1. CsCl-type cesium bromide (space group Pm3̄m): r2SCAN+rVV10 calculated smallest valence-to-conduction band separation at the same k-point 5.29 eV; vs experiment: band gap = 7.3 eV
2. trigonal Cs₂LiRhI₆ (space group P3̄m1): HSE06 calculated smallest valence-to-conduction band separation at the same k-point 2.23 eV
3. tetragonal K₂ZnSiO₄ (space group I4̄): r2SCAN calculated smallest valence-to-conduction band separation at the same k-point 4.62 eV
4. triclinic Ba₂Ag₆S₅ (space group P1̄): HSE06 calculated smallest valence-to-conduction band separation at the same k-point 1.70 eV
5. hexagonal cesium magnesium iodide (space group P6₃/mmc): HSE06 calculated smallest valence-to-conduction band separation at the same k-point 4.18 eV; vs experiment: band gap = 4.8 eV (CsNiCl3 type, approximate value)
6. defect chalcopyrite HgAl₂Te₄: HSE06 calculated smallest valence-to-conduction band separation at the same k-point 1.96 eV
7. tetragonal Li₂WS₄ (space group I4̄2m): HSE06 calculated smallest valence-to-conduction band separation at the same k-point 2.98 eV
8. orthorhombic GaTeI (space group Pnnm): HSE06 calculated smallest valence-to-conduction band separation at the same k-point 2.37 eV
9. Al4SiC4 (space group P63mc): r2SCAN calculated smallest valence-to-conduction band separation at the same k-point 1.69 eV; vs experiment: smallest direct gap = 3.2 eV (hexagonal wurtzite-type Al4SiC4, phase modulated spectroscopic ellipsometry)
10. delafossite copper gallium oxide: r2SCAN calculated smallest valence-to-conduction band separation at the same k-point 2.20 eV; vs experiment: CuGaO2 (Pna21): optical gap = 1.47 eV (at an unstated temperature, by diffuse reflectance, on a powder)
11. monoclinic PtO₂N₂Cl₆ (space group P2₁/c): HSE06 calculated smallest valence-to-conduction band separation at the same k-point 2.69 eV
12. monoclinic Zn₃S₂F₂ (space group C2/c): HSE06 calculated smallest valence-to-conduction band separation at the same k-point 3.83 eV